Simulation summary

crystal	space group	system	theory	remark	result	experiment
monoclinic Cd1 Sb2 Zn1	No. 14	temperature: 300	r²SCAN	-	largest principal value of the r2SCAN BTE lattice thermal conductivity tensor at 300 K 1.24 W/m-K; isotopically pure average lattice thermal conductivity at 300 K (r2SCAN, BTE) 1.13 W/m-K; fractional four-phonon contribution to the inverse lifetime of heat-carrying phonons at 300 K from Boltzmann transport theory at the r2SCAN level 16.9 %; phonon mean free path at 50% cumulative lattice thermal conductivity at 300 K (BTE, r2SCAN) 67.6 nm; aa component of the lattice thermal conductivity tensor at 300 K (BTE with r2SCAN force constants) 1.02 W/m-K; b-axis κl at T = 300 K obtained by solving the BTE with the r²SCAN functional 1.13 W/m-K	-
orthorhombic Ca1 Cu2 Ga1	No. 62	-	r²SCAN	-	enthalpy of formation -0.3 eV/atom	-
orthorhombic copper germanate	No. 51	-	HSE	-	enthalpy of formation -1.3 eV/atom	-
Ni4VO5	I4/m	temperature: 300	Boltzmann equation in r2SCAN+U	without scattering by spins	average lattice thermal conductivity at 300 K (r2SCAN+U) 21.3 W/m-K; lattice thermal conductivity along the least conductive direction at 300 K (BTE, r2SCAN+U) 21.22 W/m-K; κ_lat anisotropy ratio (max/min) at 300 K from BTE calculations using r2SCAN with a Hubbard U correction 1.01	-
NaLi3Cu2Sn2	P-4m2	-	r²SCAN	-	enthalpy of formation -0.2 eV/atom	-
hexagonal Sb2 Sn1 Te4	No. 186	-	r2SCAN+rVV10	-	cell volume per atom 33 Å³/atom	Sb2 Sn1 Te4 (R-3m): volume = 31.94 Å³/atom (diffraction)
tetragonal Al1 Li1 O8 Sb4	No. 117	-	r²SCAN	-	cell volume per atom 14 Å³/atom	-
tetragonal Ge1 N2 O1 Zn2	No. 119	-	DD-RSH-CAM with spin-orbit coupling	-	computed band gap 3.0 eV	-
orthorhombic Li4 N1 O7 Ti4	No. 25	-	r²SCAN	-	enthalpy of formation -2.7 eV/atom	-
monoclinic Ge2 Lu4 O12 Sn1	No. 12	-	HSE	-	computed band gap 4.7 eV	-
(111) tetragonal Al1 Co1 Fe4 Si4 surface	No. 99	-	r²SCAN	-	γ_surf 2.0 J m⁻²	-
(201̄) monoclinic Al7 Ga4 Mg1 Nb3 O24 surface	No. 8	-	r²SCAN	-	γ_surf 1.1 J m⁻²	-
orthorhombic K2 N3 Re1	No. 63	-	r²SCAN	-	enthalpy of formation -0.4 eV/atom	-
orthorhombic magnesium tin nitride	No. 26	-	HSE	-	computed minimum direct band gap 2.17 eV	MgSnN2 (alloy, Fm-3m): band gap = 2.3 eV
monoclinic Mo1 N4 Sc3	No. 13	-	r²SCAN	-	mass density 5.46 g cm⁻³; formation energy ΔEcp relative to the most competing phases -7 meV atom⁻¹; E_coh 6.39 eV/atom	-
Co3RhSn3Ge3Te6	R3	-	r²SCAN	-	aa component of the lattice thermal conductivity tensor at 300 K (BTE with r2SCAN force constants) 4.88 W/m-K; b-axis κl at T = 300 K obtained by solving the BTE with the r²SCAN functional 4.88 W/m-K; κL along c at 300 K (r2SCAN-BTE) 5.28 W/m-K; phonon mean free path at 50% cumulative lattice thermal conductivity at 300 K (BTE, r2SCAN) 132.0 nm; isotopically pure average lattice thermal conductivity at 300 K (r2SCAN, BTE) 5.11 W/m-K; fractional four-phonon contribution to the inverse lifetime of heat-carrying phonons at 300 K from Boltzmann transport theory at the r2SCAN level 2.9 %	-